Simulation summary

Task: estimate the r2SCAN meta-GGA result for LuPaO4 (space group P4/mmm, No. 123).
Answer: static k value 23

Task: estimate the r2SCAN+rVV10 with independent particles and G0W0's gap result for Li2TiS3 (space group Fddd) (gap: G0W0, wavelength: 589, thickness: 500).
Answer: spread of the absorption onset energy E_onset between polarisations 0.07 eV, optical absorption coefficient α at 589 nm 2.65 per μm, theoretical maximum solar cell efficiency for a film 500 nm thick 18.7 % and electronic contribution to the relative permittivity at the independent-particle level 8.59

In experiments on ScH2 (Fm-3m), the volume is 9.12 Å³/atom (diffraction).
Q: What does r2SCAN meta-GGA give for fluorite-type scandium(II) hydride (space group Fm-3m, No. 225)?
A: The volume is 9 Å^3/atom.

Task: estimate the r2SCAN+rVV10 result for LiHfNSe (space group Pmmn, No. 59).
Answer: D_calc 6.96 g/cm3 and signed distance to the hull of all other phases (positive above) 7 meV atom⁻¹

Task: estimate the r2SCAN meta-GGA result for AgBiSbAs5P8 (space group Pnma, No. 62).
Answer: volume 24 Å^3/atom

Task: estimate the r2SCAN meta-GGA result for LaPt2Al2 (space group I4/mmm, No. 139).
Answer: volume 20 Å^3/atom

Task: estimate the HSE06 hybrid DFT result for GaAsO4 (space group I-4).
Answer: net magnetization 0.0 Bohr magnetons per atom

When PbCl2 (Pnma) is measured, the electronic permittivity is 4.5 (square of refractive index).
Task: estimate the r2SCAN meta-GGA result for cotunnite (lead dichloride) (space group Pnma, No. 62).
Answer: ε_inf 4.72

Task: estimate the r2SCAN+rVV10 result for Hg4TaCl6 (space group Pm, No. 6).
Answer: ΔEf -1.1 eV atom⁻¹

Task: estimate the harmonic phonons (r2SCAN+U, with PBE+U's Born charges) result for LiNiF3 (space group Imm2, No. 44).
Answer: lowest optical phonon frequency at Γ from r2SCAN+U (negative if imaginary) 201 cm⁻¹, highest zone-centre mode frequency from r²SCAN+U, neglecting LO–TO splitting 472 cm⁻¹, minimum phonon frequency over cell-doubling q-points calculated with r2SCAN+U (negative values indicate imaginary modes) 60 cm⁻¹, imaginary soft-mode frequency from r2SCAN with a Hubbard U correction (most negative value, 0 if none) 0 cm⁻¹, phonon ω_max (r2SCAN+U) 593 cm⁻¹ and ⟨ωph⟩ (r2SCAN+U) 296 cm⁻¹

Q: What does r2SCAN meta-GGA give for K2NbO3(OH) (space group Cc, No. 9)?
A: The volume is 13 Å^3/atom.

Q: What does Boltzmann equation in PET-MAD, on a structure that the potential relaxed and DFT didn't give for Fe3RuTe8 (space group R-3, No. 148) (temperature: 300)?
A: The mean phonon thermal conductivity κph at 300 K from the Peierls-Boltzmann equation with a learned interatomic potential is 9.81 W/(m K), the maximum directional lattice thermal conductivity κ_lat at T = 300 K (BTE with MLIP force constants) is 9.85 W/(m K), the Boltzmann-transport lattice thermal conductivity κl along the poorest-conducting direction at 300 K from a machine-learned force field is 9.73 W/(m K), the κL,max/κL,min at 300 K (MLIP, BTE) is 1.01, the average isotopically pure lattice thermal conductivity at 300 K (BTE, machine-learning potential) is 10.23 W/(m K) and the mean frequency-normalised phonon linewidth at 300 K from MLIP-based Boltzmann transport is 0.6 %.

Q: What does r2SCAN meta-GGA give for Li3Sc(BO3)2 (space group P-3, No. 147)?
A: The static k value is 11.

Task: estimate the r2SCAN+rVV10 result for LaOS (space group C2/m).
Answer: ΔEf -2.9 eV atom⁻¹

Task: estimate the r2SCAN meta-GGA result for MoNiB2 (space group Pnma, No. 62).
Answer: ΔEf -0.4 eV atom⁻¹

Q: What does r2SCAN meta-GGA give for NaMg2Pd2Pt (space group P4/mmm, No. 123) (wavelength: 633, thickness: 10)?
A: The CIELAB b* is 3, the chroma in the L*a*b* color space is 3, the total solar absorptance of a smooth, flat surface is 32 %, the luminous transmittance in daylight (10 nm film) is 32 %, the width of the energy window where the principal components of Re ε differ in sign is 0.00 eV and the polarization contrast in reflectance at 633 nm is 7 points.